Simulation summary

## Mg4ZnSeTe4 in Cm, +1.5% biaxial strain in the (001) plane
hybrid DFT (HSE06) results
cell volume per atom: 31.6 Å³/atom

## CBr3F3Ge in No. 12
rVV10 results
cell volume per atom: 23.7 Å³/atom

## AuIn2AsS2 in No. 119
MS2 results
cell volume per atom: 25.6 Å³/atom

## L10 NiPt, +2.4% biaxial strain in the (100) plane
r2SCAN-L results
cell volume per atom: 13.8 Å³/atom

## vacancy-ordered double perovskite rubidium hexachloroplatinate
vdW-DF2 results
cell volume per atom: 29.0 Å³/atom
experiment: volume 26.82 Å³/atom (diffraction)

## Zr2CoNi in No. 38, -1% uniaxial strain along [001]
PET-OMAD-S (machine-learned potential) results
cell volume per atom: 15.9 Å³/atom

## TiRu2MoN4 in No. 164, at 9 GPa
DFT (r2SCAN) results
cell volume per atom: 9.7 Å³/atom

## ordered Hf0.25Ti0.75O2 in No. 71, +1.6% uniaxial strain along [100]
DFT-PBEsol results
cell volume per atom: 10.9 Å³/atom

## niobium (Nb) in No. 229
SevenNet-l3i5 (machine-learned potential) results
cell volume per atom: 18.3 Å³/atom
experiment: volume 18.07 Å³/atom (diffraction)

## MoPd8 in No. 139
hybrid DFT (HSE06) results
cell volume per atom: 14.8 Å³/atom

## PdIn in C2/m
HSEsol results
cell volume per atom: 18.1 Å³/atom

## 2H-BaNiO3 in P63/mmc
DFT-PBEsol results
cell volume per atom: 12.9 Å³/atom
experiment: volume 13.20 Å³/atom (diffraction)

## ordered In2SSe1.5Te0.5 in No. 6, at 4.5 GPa
PET-MAD-S 1.6+D3(BJ) (machine-learned potential) results
cell volume per atom: 23.5 Å³/atom

## Nb3Ru4In in No. 166, +0.75% biaxial strain in the (0001) plane
hybrid DFT (HSE06) results
cell volume per atom: 15.7 Å³/atom

## Pt5ZnAl2 in Cmmm
DFT (r2SCAN) results
cell volume per atom: 14.5 Å³/atom

## Cd3Be5S4Se4 in P3m1, at 8 GPa
MACE-MPA-0 (machine-learned potential) results
cell volume per atom: 18.0 Å³/atom

## Ru3CoAgAl4 in No. 42, +2.4% biaxial strain in the (001) plane
DFT (r2SCAN) results
cell volume per atom: 14.1 Å³/atom

## ordered Rb0.5K0.5Br0.5I0.5 in No. 123, +0.8% biaxial strain in the (110) plane
DFT (LDA) results
cell volume per atom: 39.8 Å³/atom

## CuPtNi2Al2 in No. 38
DFT-PBEsol results
cell volume per atom: 12.4 Å³/atom

## ZnGeTe in No. 156
DFT (LDA) results
cell volume per atom: 21.0 Å³/atom

## ordered W0.75Mo0.25SeTe in No. 8, +1% uniaxial strain along [100]
MACE-MPA-0+D3(BJ) (machine-learned potential) results
cell volume per atom: 22.9 Å³/atom

## Y3NiIn5 in No. 189
r2SCAN-L results
cell volume per atom: 23.6 Å³/atom

## BeCu2SiS4 in No. 39
DFT-PBEsol results
cell volume per atom: 16.3 Å³/atom

## Ag5Al4 in No. 2
DFT (r2SCAN) results
cell volume per atom: 16.4 Å³/atom